compound & space group & system & functional & volume [Å³/atom] & observed \\
\hline
monoclinic Se$_{8}$Ti$_{5}$ & C2/m & - & r2SCAN+D4 & 20.7 & - \\
orthorhombic AgNbO$_{3}$ & Pnma & - & r2SCAN & 12.2 & AgNbO3 (Pbcm): volume 12.15 Å³/atom (292 K, diffraction) \\
AuCu3-type LaSn$_{3}$ & - & - & r2SCAN & 27.7 & volume 27.17 Å³/atom (diffraction) \\
Rb2(N3)Cl & C2/m & - & r2SCAN+rVV10 & 25.9 & - \\
tetragonal Br$_{4}$Cs$_{2}$Sr & I4/mmm & - & r2SCAN+rVV10 & 44.2 & - \\
orthorhombic InLaS$_{4}$Si & Pna2$_{1}$ & - & r2SCAN & 26.9 & - \\
tetragonal AcO$_{4}$Ta & I4$_{1}$/a & - & r2SCAN & 15.3 & - \\
LuHBr2 & R3m & - & r2SCAN+rVV10 & 20.9 & - \\
Os2VGa & Fm-3m & - & r2SCAN+rVV10 & 13.5 & - \\
monoclinic AlH$_{3}$La$_{2}$Si & Pm & - & r2SCAN & 16.2 & - \\
Au3BSe3 & R3c & - & r2SCAN+rVV10 & 23.5 & - \\
rhombohedral B$_{2}$KO$_{6}$Ta & R$\bar{3}$ & - & r2SCAN+rVV10 & 12.2 & - \\
trigonal CeIKO$_{6}$ & P312 & - & r2SCAN+rVV10 & 17.0 & - \\
hexagonal K$_{2}$O$_{13}$W$_{4}$ & P6 & - & r2SCAN & 14.5 & - \\
tetragonal AlNaO$_{6}$Si$_{2}$ & P4$_{3}$2$_{1}$2 & - & r2SCAN & 13.2 & AlNaO6Si2 (C2/c): volume 10.03 Å³/atom (166 K, diffraction) \\
cubic Cu$_{4}$PtSc & F$\bar{4}$3m & - & r2SCAN & 13.3 & - \\
trigonal Ag$_{3}$BH$_{4}$K$_{2}$ & P$\bar{3}$ & - & r2SCAN+rVV10 & 20.1 & - \\
hexagonal HfTe & P$\bar{6}$m2 & - & r2SCAN & 23.4 & - \\
Al2GeSiS2 & P21/m & - & HSE06 & 23.4 & - \\
Ca2ScNbO6 & C2/m & - & r2SCAN & 12.3 & - \\
orthorhombic O$_{2}$Pt & Pnma & - & r2SCAN & 11.3 & - \\
orthorhombic GeNa$_{2}$O$_{5}$Ti & Ima2 & - & r2SCAN & 11.6 & GeNa2O5Ti (P4/nmm): volume 13.74 Å³/atom (diffraction) \\
Hg & P6/mmm & no spin & r2SCAN+rVV10 & 25.1 & Hg (P21/c): volume 45.13 Å³/atom (diffraction) \\
monoclinic O$_{7}$SiTiY$_{2}$ & Cm & - & PBE0 & 13.8 & - \\